{"formula": "tetragonal SrNi2Ge2", "sg": "I4/mmm, No. 139", "xc": "DFT (PBE)", "volume per atom [A^3/atom]": 18}
{"formula": "alpha-LiAlO2", "case": "+1% uniaxial strain parallel to [0001]", "xc": "r²SCAN+D3(BJ)", "volume per atom [A^3/atom]": 8, "measured": "unstrained LiAlO2 (P41212): volume 10.43 Å³/atom (345 K, diffraction)"}
{"formula": "In4AlP5", "sg": "Imm2", "case": "at 2 GPa", "xc": "DFT (PBEsol)", "volume per atom [A^3/atom]": 24}
{"formula": "rhombohedral GaB4N3P2", "sg": "R3m, No. 160", "xc": "GFN1-xTB (tight binding)", "volume per atom [A^3/atom]": 10}
{"formula": "trigonal TiSiC2", "sg": "P3m1, No. 156", "xc": "PET-MAD-S 1.6 (machine-learned potential)", "volume per atom [A^3/atom]": 12}
{"formula": "hexagonal LiYTa", "sg": "P6_3/mmc, No. 194", "xc": "DFT (PBE)", "volume per atom [A^3/atom]": 21}
{"formula": "tetragonal NiZn", "xc": "DFT (PBEsol)", "volume per atom [A^3/atom]": 11, "measured": "volume 12.19 Å³/atom (diffraction)"}
{"formula": "tetragonal ordered SrTi0.5Hf0.5O3", "sg": "P4/mmm, No. 123", "xc": "PET-OMAD-S+D3(BJ) (machine-learned potential)", "volume per atom [A^3/atom]": 13}
{"formula": "tetragonal TiO2", "sg": "P4_2/nmc, No. 137", "xc": "r2SCAN meta-GGA", "volume per atom [A^3/atom]": 10, "measured": "TiO2 (P42/mnm): volume 10.39 Å³/atom (300 K, diffraction)"}
{"formula": "Zr2TaC3", "sg": "P-3m1", "xc": "DFT (PBE)", "volume per atom [A^3/atom]": 12}
{"formula": "orthorhombic ordered Ta0.2Nb0.8N", "sg": "Amm2, No. 38", "case": "biaxial ε∥ = +0.8%, (010) plane", "xc": "MACE-MPA-0 (machine-learned potential)", "volume per atom [A^3/atom]": 11}
{"formula": "Si2CGe", "sg": "P3m1", "case": "-0.75% uniaxial strain along [0001]", "xc": "DFT (PBE)", "volume per atom [A^3/atom]": 15}
{"formula": "monoclinic Sc4O3S3", "sg": "P2/m, No. 10", "case": "under an applied pressure of 16 GPa", "xc": "r²SCAN+D3(BJ)", "volume per atom [A^3/atom]": 13}
{"formula": "monoclinic ordered PbGe0.25Sn0.75", "sg": "P2, No. 3", "xc": "PET-OMat-S (machine-learned potential)", "volume per atom [A^3/atom]": 38}
{"formula": "hexagonal NbWTe4", "sg": "P-6m2, No. 187", "case": "-3% uniaxial strain parallel to [11-20]", "xc": "rev-vdW-DF2", "volume per atom [A^3/atom]": 26}
{"formula": "orthorhombic AgAs2", "sg": "Pnnm, No. 58", "xc": "DFT (PBE)", "volume per atom [A^3/atom]": 23}
{"formula": "simple cubic Bi", "case": "initial space group: Pm-3m", "xc": "DFT (PBE)", "volume per atom [A^3/atom]": 35, "measured": "Bi (R-3m): volume 35.38 Å³/atom (diffraction)"}
{"formula": "cubic Sc3PbC", "sg": "Pm-3m, No. 221", "xc": "PET-MAD-S 1.6 (machine-learned potential)", "volume per atom [A^3/atom]": 19}
{"formula": "tetragonal ordered Cd0.5Zn0.5O", "sg": "P-4m2, No. 115", "case": "biaxial ε∥ = -1.2%, (001) plane", "xc": "PET-MAD-S 1.6 (machine-learned potential)", "volume per atom [A^3/atom]": 14}
{"formula": "zinc-blende AlP", "sg": "F-43m", "xc": "GFN1-xTB (tight binding)", "volume per atom [A^3/atom]": 21}
{"formula": "cubic perovskite SrRuO3", "xc": "r2SCAN meta-GGA", "remark": "doubtful", "volume per atom [A^3/atom]": 12, "measured": "SrRuO3 (Pnma): volume 12.08 Å³/atom (diffraction)"}
{"formula": "6H-SiC", "xc": "PET-OMAD-S+D3(BJ) (machine-learned potential)", "volume per atom [A^3/atom]": 10, "measured": "volume 10.36 Å³/atom (6-layer polytype, diffraction)"}
{"formula": "2H-CuAlO2", "sg": "P6_3/mmc, No. 194", "xc": "DFT-LDA", "volume per atom [A^3/atom]": 10, "measured": "volume 9.99 Å³/atom (diffraction)"}
{"formula": "tetragonal Sr2PbTiO6", "sg": "P4mm, No. 99", "case": "+1% uniaxial strain parallel to [100]", "xc": "DFT (PBEsol)", "volume per atom [A^3/atom]": 14}
{"formula": "tetragonal Rb6BiAs", "sg": "P4/mmm, No. 123", "xc": "DFT (PBEsol)", "volume per atom [A^3/atom]": 41}
{"formula": "hexagonal HgGa5", "sg": "P-6m2, No. 187", "xc": "PET-MAD-S 1.6 (machine-learned potential)", "volume per atom [A^3/atom]": 19}
{"formula": "rhombohedral ordered Ge0.25Si0.75", "sg": "R3m, No. 160", "case": "biaxial ε∥ = +3%, (0001) plane", "xc": "PET-OMat-S (machine-learned potential)", "volume per atom [A^3/atom]": 22}
{"formula": "orthorhombic TiRuNi2Si8", "sg": "Cmmm, No. 65", "xc": "PET-OMAD-S (machine-learned potential)", "volume per atom [A^3/atom]": 14}
{"formula": "tetragonal PbZrO3", "sg": "P4mm, No. 99", "xc": "DFT (PBEsol)", "volume per atom [A^3/atom]": 14, "measured": "PbZrO3 (Pbam): volume 14.25 Å³/atom (300 K, diffraction)"}
{"formula": "tetragonal Ti2CS2", "sg": "I4/mmm, No. 139", "xc": "DFT-LDA", "volume per atom [A^3/atom]": 16}
{"formula": "Al2ZrO5", "sg": "Cmcm", "case": "+3% biaxial strain in the (001) plane", "xc": "r2SCAN meta-GGA", "volume per atom [A^3/atom]": 11}
{"formula": "tetragonal PbHfO3", "sg": "P4mm, No. 99", "xc": "r2SCAN meta-GGA", "volume per atom [A^3/atom]": 14, "measured": "PbHfO3 (Pbam): volume 14.12 Å³/atom (diffraction)"}